VSnS3Se (space group P3m1)
functional: r2SCAN+D3(BJ)
remark: without LO-TO splitting
highest Γ-point phonon frequency: 381 cm⁻¹

Co2Sn2Ge (space group No. 164)
functional: SevenNet-0 (machine-learned potential)
remark: doubtful: it relaxed to a cell whose proportions differ from the given one's by over 8%; without LO-TO splitting
highest Γ-point phonon frequency: 190 cm⁻¹

Sb3AlNAs3 (space group Cm), +3% biaxial strain in the (001) plane, other dimensions held
functional: DFT (PBEsol)
remark: without LO-TO splitting
highest Γ-point phonon frequency: 654 cm⁻¹

Rb2InBiCl6 (space group No. 146)
functional: SevenNet-l3i5 (machine-learned potential)
remark: without LO-TO splitting
highest Γ-point phonon frequency: 230 cm⁻¹

Rh3Ag2Sb (space group No. 164), -2.4% (0001) biaxial strain
functional: DFT (PBEsol)
remark: without LO-TO splitting
highest Γ-point phonon frequency: 241 cm⁻¹

Fr2AsOCl4F (space group No. 107), under uniaxial strain of -2.4% in the [001] direction, other dimensions fixed
functional: PET-MAD-S 1.6 (machine-learned potential)
remark: without LO-TO splitting
highest Γ-point phonon frequency: 826 cm⁻¹

V4Co4SiGe3 (space group No. 215), at 4 gigapascals
functional: DFT (PBEsol)
remark: without LO-TO splitting
highest Γ-point phonon frequency: 396 cm⁻¹

L12 TiIr3, -2% (111) biaxial strain
functional: hybrid DFT (HSE06)
remark: without LO-TO splitting
highest Γ-point phonon frequency: 240 cm⁻¹

L12 FePd3
functional: DFT (PBEsol)
remark: without LO-TO splitting
highest Γ-point phonon frequency: 226 cm⁻¹

CuPtF6 (space group No. 148)
functional: DFT (PBEsol)
remark: without LO-TO splitting
highest Γ-point phonon frequency: 557 cm⁻¹

alpha-silver gallium oxide (space group No. 166)
functional: hybrid DFT (HSE06)
remark: without LO-TO splitting
highest Γ-point phonon frequency: 675 cm⁻¹
measured: highest zone-centre phonon 674 cm⁻¹ (3-layer polytype, powder, Raman)

TiNb2RuN4 (space group No. 164)
functional: SevenNet-0 (machine-learned potential)
remark: without LO-TO splitting
highest Γ-point phonon frequency: 572 cm⁻¹

Mg2Zn2STe3 (space group No. 8)
functional: DFT (PBEsol)
remark: without LO-TO splitting
highest Γ-point phonon frequency: 340 cm⁻¹

HfAuCoZn (space group F-43m)
functional: DFT (PBEsol)
remark: not the ground state; without LO-TO splitting
highest Γ-point phonon frequency: 163 cm⁻¹

MnAu4 (space group No. 87), cell parameters taken from TiAu4
functional: DFT (r2SCAN)
remark: without LO-TO splitting
highest Γ-point phonon frequency: 161 cm⁻¹

Zr2S (space group No. 194), -0.75% uniaxial deformation along [0001]
functional: hybrid DFT (HSE06)
remark: without LO-TO splitting
highest Γ-point phonon frequency: 335 cm⁻¹

MgLaZnIn2 (space group No. 119)
functional: PET-MAD-S 1.6 (machine-learned potential)
remark: without LO-TO splitting
highest Γ-point phonon frequency: 244 cm⁻¹

LaAlSe2 (space group P21)
functional: PET-MAD-S 1.6 (machine-learned potential)
remark: without LO-TO splitting
highest Γ-point phonon frequency: 311 cm⁻¹

VW2 (space group C2/m)
functional: DFT (r2SCAN)
remark: without LO-TO splitting
highest Γ-point phonon frequency: 296 cm⁻¹

V4ZnGeC2 (space group No. 187)
functional: PET-OMAD-S (machine-learned potential)
remark: without LO-TO splitting
highest Γ-point phonon frequency: 718 cm⁻¹

PdAuNiSn2 (space group No. 156), +1% biaxial strain in (10-10), no Poisson relaxation
functional: DFT (PBEsol)
remark: without LO-TO splitting
highest Γ-point phonon frequency: 205 cm⁻¹

Hg3S2Se (space group No. 36)
functional: Stillinger-Weber (force field)
remark: without LO-TO splitting
highest Γ-point phonon frequency: 347 cm⁻¹

Ta2PtTi3 (space group No. 166)
functional: hybrid DFT (HSE06)
remark: without LO-TO splitting
highest Γ-point phonon frequency: 443 cm⁻¹

RhRuAl2 (space group No. 225), cell parameters taken from RhCoAl2
functional: DFT (PBEsol)
remark: without LO-TO splitting
highest Γ-point phonon frequency: 384 cm⁻¹

In4GaAs4Sb (space group I-4m2), +1.5% biaxial strain in the (001) plane
functional: DFT (r2SCAN)
remark: without LO-TO splitting
highest Γ-point phonon frequency: 233 cm⁻¹

TaRh2 (space group No. 65)
functional: PET-OMAD-S (machine-learned potential)
remark: without LO-TO splitting
highest Γ-point phonon frequency: 225 cm⁻¹

rock-salt ZrC (space group Fm-3m)
functional: DFT (PBEsol)
remark: without LO-TO splitting
highest Γ-point phonon frequency: 444 cm⁻¹
measured: zone-centre TO phonon 13 THz (zone-centre optical mode, TO and LO not distinguished)

Cd3Zn3S2Te4 (space group No. 8)
functional: PET-OMAD-S (machine-learned potential)
remark: without LO-TO splitting
highest Γ-point phonon frequency: 278 cm⁻¹

Li4AuBr5 (space group No. 160)
functional: DFT (r2SCAN)
remark: without LO-TO splitting
highest Γ-point phonon frequency: 368 cm⁻¹

Sc3FeO (space group No. 221), -1.5% (111) biaxial strain
functional: PET-OMat-S (machine-learned potential)
remark: without LO-TO splitting
highest Γ-point phonon frequency: 457 cm⁻¹

BaZn4La (space group F-43m)
functional: PET-OMat-S (machine-learned potential)
remark: without LO-TO splitting
highest Γ-point phonon frequency: 122 cm⁻¹

Mg2BeZnS4 (space group No. 160)
functional: DFT (r2SCAN)
remark: without LO-TO splitting
highest Γ-point phonon frequency: 625 cm⁻¹